Simulation summary

crystal & space group & system & measured & functional & remark & result \\
\hline
trigonal KCrS2O8 & P-3, #147 & substitutional Cl on the O site (4-fold site), 1 in 24 & - & DFT-HSE06 & - & calculated largest gap near EF 2.113 eV; calculated E_gap (HOMO-LUMO) 2.113 eV; net magnetic moment of the simulation cell (spin only) 10 Bohr magnetons; largest local magnetic moment (spin contribution) 2.623 Bohr magnetons \\
MgPb6S7 & P-1 & Te substituting for S (site 4 of 4), 1 in 14 & - & DFT-PBEsol & - & calculated largest gap near EF 0.563 eV; calculated E_gap (HOMO-LUMO) 0.563 eV \\
Zn3Ta2O8 & C2/c & - & band gap = 4.5 eV (powder, UV-Vis diffuse reflectance) & DSH & - & calculated largest gap near EF 6.667 eV; calculated E_gap (HOMO-LUMO) 6.667 eV \\
rhombohedral BaSrPBr & R3m, #160 & - & - & DFT-HSE06 & - & calculated largest gap near EF 2.022 eV; calculated E_gap (HOMO-LUMO) 2.022 eV \\
KTiPSe5 & P-1 & neutral K interstitial, 32-atom cell & - & HISS & - & calculated largest gap near EF 2.023 eV; calculated E_gap (HOMO-LUMO) 2.023 eV; net magnetic moment of the simulation cell (spin only) 1 Bohr magnetons; largest local magnetic moment (spin contribution) 0.589 Bohr magnetons \\
Pb5S2Te3 & C2/m & Bi substituting for Te (site 1 of 2), 1 in 9 & - & DFT-HSE06 & - & calculated largest gap near EF 0.709 eV; calculated E_gap (HOMO-LUMO) 0.000 eV \\
trigonal Cd2ZnSe3 & P31m, #157 & substitutional S on the Se site (next to 3 Cd and 1 Zn), 1 in 18 & undoped Cd2ZnSe3 (alloy, P63mc): band gap = 1.99 eV (295 K, photoluminescence) & r2SCAN+D3(BJ)-ATM & - & calculated largest gap near EF 1.296 eV; calculated E_gap (HOMO-LUMO) 1.296 eV \\
rhombohedral BiGaO3 & R-3, #148 & - & - & vdW-DF2 & doubtful: it relaxed to a cell whose proportions differ from the given one's by over 8% & calculated largest gap near EF 2.822 eV; calculated E_gap (HOMO-LUMO) 2.822 eV \\
rhombohedral ZnAlAsSe & R3m, #160 & substitutional Sb on the Se site, 1 in 7 & - & DFT-r2SCAN & doubtful: the moment doesn't fit the electron count, so bands are partly filled on this k-mesh & calculated largest gap near EF 1.865 eV; calculated E_gap (HOMO-LUMO) 0.000 eV \\
hexagonal LiF2H & P63/mmc, #194 & neutral Li vacancy, 32-atom cell & - & r2SCAN+rVV10 & - & calculated largest gap near EF 8.951 eV; calculated E_gap (HOMO-LUMO) 0.000 eV \\
orthorhombic Zn4Se3Te & Pmm2, #25 & neutral Te vacancy, 32-atom cell & - & r2SCAN+rVV10+SOC & - & calculated largest gap near EF 1.772 eV; calculated E_gap (HOMO-LUMO) 1.772 eV \\
MgIn2Se4 & P-42m & - & - & r2SCAN50 & - & calculated largest gap near EF 4.365 eV; calculated E_gap (HOMO-LUMO) 4.365 eV \\
tetragonal YSc2In3N6 & P4mm, #99 & neutral Sc-on-In antisite defect (site 1 of 3), 48-atom cell & - & TASK & - & calculated largest gap near EF 1.272 eV; calculated E_gap (HOMO-LUMO) 1.272 eV \\
monoclinic Zr2TiGeO8 & P2, #3 & substitutional Bi on the Ge site, 1 in 4 & - & DFT-HSE06 & - & calculated largest gap near EF 1.840 eV; calculated E_gap (HOMO-LUMO) 1.087 eV; net magnetic moment of the simulation cell (spin only) 1 Bohr magnetons; largest local magnetic moment (spin contribution) 0.170 Bohr magnetons \\
monoclinic RbK3Ag2Sb2 & Pm, #6 & neutral Sb-on-Ag antisite defect, 32-atom cell & - & DFT-HSE06 & doubtful & calculated largest gap near EF 0.381 eV \\
hexagonal Ca3SiO5 & P63mc, #186 & - & - & DFT-HSE06 & - & calculated largest gap near EF 4.454 eV; calculated E_gap (HOMO-LUMO) 4.454 eV \\
orthorhombic Y2NCl3 & Pbcn, #60 & - & - & DFT-HSE06 & - & calculated largest gap near EF 4.889 eV; calculated E_gap (HOMO-LUMO) 4.889 eV \\
hexagonal Ga2S3 & P61, #169 & substitutional Sb on the S site (site 1 of 3), 1 in 18 & undoped Ga2S3 (Cc): band gap = 2.8 eV & PBEsol+D3 & - & calculated largest gap near EF 0.838 eV; calculated E_gap (HOMO-LUMO) 0.000 eV \\
AgCu2PS4 & Pmn21 & Pb substituting for Ag, 1 in 4 & - & DFT-HSE06 & - & calculated largest gap near EF 1.333 eV; calculated E_gap (HOMO-LUMO) 0.000 eV \\
wurtz-stannite MgCu2SiS4 & - & substitutional Ga on the Cu site, 12.5% Ga & undoped MgCu2SiS4 (Pmn21): band gap = 3.2 eV (powder, UV/Vis/NIR diffuse reflectance) & DFT-HSE06 & - & calculated largest gap near EF 2.364 eV; calculated E_gap (HOMO-LUMO) 2.364 eV \\
triclinic Cs2GeSe4 & P-1, #2 & - & - & WC & - & calculated largest gap near EF 1.726 eV; calculated E_gap (HOMO-LUMO) 1.726 eV \\
triclinic BiNbO4 & - & substitutional Lu on the Bi site (6-fold site), 1 in 4 & BiNbO4 (P-1): optical gap = 3.36 eV (at an unstated temperature, by diffuse reflectance, on a polycrystal) & DFT-HSE06 & - & calculated largest gap near EF 3.851 eV; calculated E_gap (HOMO-LUMO) 3.851 eV \\
In3AlAs2Sb2 & C2 & - & - & DFT-HSE06 & - & calculated largest gap near EF 0.604 eV; calculated E_gap (HOMO-LUMO) 0.604 eV \\
monoclinic Cs4Fe2O5 & C2/c, #15 & - & - & MS-PBEl & not the ground state & calculated largest gap near EF 0.920 eV; calculated E_gap (HOMO-LUMO) 0.920 eV \\
HfGaF5 & C2/c & Nb substituting for Hf, 1 in 4 & - & DFT-HSE06 & doubtful & calculated largest gap near EF 2.828 eV \\
monoclinic Ag3In2GaSe6 & C2, #5 & neutral Se vacancy (site 4 of 6), 24-atom cell & - & M05-2X & - & calculated largest gap near EF 3.992 eV; calculated E_gap (HOMO-LUMO) 3.992 eV \\
orthorhombic Mo2VReTe8 & Imm2, #44 & neutral Re-on-Mo antisite defect, 24-atom cell & - & DFT-r2SCAN & doubtful & calculated largest gap near EF 0.288 eV; calculated E_gap (HOMO-LUMO) 0.000 eV \\
willemite-II Si3N4 & - & neutral Si vacancy, 28-atom cell & undoped Si3N4 (amorphous): band gap = 5.0 eV (approximate value) & DFT-r2SCAN & - & calculated largest gap near EF 3.239 eV; calculated E_gap (HOMO-LUMO) 0.506 eV \\
In2MnZr2S6 & C2/m & - & - & DFT-HSE06 & not the ground state & calculated largest gap near EF 1.113 eV; calculated E_gap (HOMO-LUMO) 1.113 eV; largest local magnetic moment (spin contribution) 4.548 Bohr magnetons \\
monoclinic In5Ga2P4As3 & Cm, #8 & - & - & PBE0 & - & calculated largest gap near EF 1.264 eV; calculated E_gap (HOMO-LUMO) 1.264 eV \\
KTl4Br5 & Immm & - & - & HSE12 & - & calculated largest gap near EF 3.470 eV; calculated E_gap (HOMO-LUMO) 3.470 eV \\
tetragonal Cs2AsBr5 & I4mm, #107 & neutral Br vacancy (site 1 of 2), 32-atom cell & - & GW (G0W0@r2SCAN) & - & calculated largest gap near EF 3.293 eV; calculated E_gap (HOMO-LUMO) 3.293 eV \\